{"compound": "CaHgO₂", "space_group": "R-3m", "system": "(01-12) slab", "method": "G0W0 from r2SCAN, with the vacuum from r2SCAN", "electron affinity by G0W0 at the most stable face [eV]": 2.32, "ionisation energy by G0W0 at the most stable face [eV]": 6.76}
{"compound": "Ga2Te5", "space_group": "I4/m", "system": "(100) surface", "method": "the study of adsorption in HSE06 (starting from r2SCAN+rVV10's structures)", "adsorption energy of CO by HSE06 [eV]": -0.04}
{"compound": "ScNiSi", "space_group": "Pnma", "system": "(101) slab", "method": "RPBE", "adsorption energy of H by RPBE [eV]": -0.64}
{"compound": "CaCu₄Al₈", "space_group": "I4/mmm", "method": "DFT (r2SCAN)", "density [g/cm³]": 4.32, "energy above competing phases [meV/atom]": -2, "cohesive energy [eV/atom]": 3.86, "states at Fermi level [per eV per atom]": 0.20}
{"compound": "Y4Co4Ga", "space_group": "C2/m", "system": "neutral Y vacancy, Y-rich", "method": "DFT (r2SCAN)", "formation energy [eV]": 2.6}
{"compound": "AgGa15Bi8P8", "space_group": "C2", "method": "r2SCAN+rVV10", "density [g/cm³]": 6.36, "energy above competing phases [meV/atom]": 105, "cohesive energy [eV/atom]": 3.20, "states at Fermi level [per eV per atom]": 0.19}
{"compound": "GdFeO3-type LaTiO₃", "method": "r2SCAN+rVV10", "volume [Å³/atom]": 12, "experiment": "volume = 12.52 Å³/atom (diffraction)"}
{"compound": "Ag2HgSnSeS3", "space_group": "Cm", "method": "hybrid DFT (HSE06)", "theoretical least direct gap [eV]": 0.78, "theoretical band gap with spin-orbit coupling [eV]": 0.78}
{"compound": "SrAg₃As₂", "space_group": "P-3m1", "method": "r2SCAN+rVV10", "remark": "with most of the surface rearranged", "mean surface energy of the equilibrium shape [J/m²]": 0.769, "share of the equilibrium shape on its main form of face [%]": 34, "flatness of the equilibrium shape": 1.12, "elongation of the equilibrium shape": 1, "sphericity of the equilibrium shape": 0.94, "formation energy of a 5 nm particle [eV per atom]": -0.248}
{"compound": "In₂TeSe", "space_group": "P-6m2", "method": "HSE06+D3", "theoretical least direct gap [eV]": 0.71, "theoretical band gap with spin-orbit coupling [eV]": 0.61, "density [g/cm³]": 5.88, "energy above competing phases [meV/atom]": 21}
{"compound": "LiCuMnO₄", "space_group": "Imma", "method": "DFT (r2SCAN)", "formation energy [eV/atom]": -1.6}
{"compound": "Sb₁₆Se₂₁S₃", "space_group": "P-1", "system": "interstitial Na atom", "method": "the study of a defect (r2SCAN+rVV10, against HSE06's band edges)", "defect's formation energy in mid-gap, under the growth that favours it [eV]": 0.83, "interstitial's formation energy in mid-gap, from its element [eV]": -1.36}
{"compound": "BaCdO₂", "space_group": "Pnma", "method": "a fit to the RPA's screening (on r2SCAN's bands)", "inverse range of the screening [Å⁻¹]": 1.36}
{"compound": "Cu₃Ag₄", "space_group": "I4/mmm", "method": "DFT (r2SCAN)", "density [g/cm³]": 9.98, "energy above competing phases [meV/atom]": 52, "cohesive energy [eV/atom]": 3.26, "states at Fermi level [per eV per atom]": 0.28}
{"compound": "Nb₆InBi", "space_group": "Pm-3", "system": "(211) slab", "method": "DFT (r2SCAN)", "work function [eV]": 3.9}
{"compound": "CsY₃O₅", "space_group": "Pnma", "method": "hybrid DFT (HSE06)", "theoretical least direct gap [eV]": 5.45}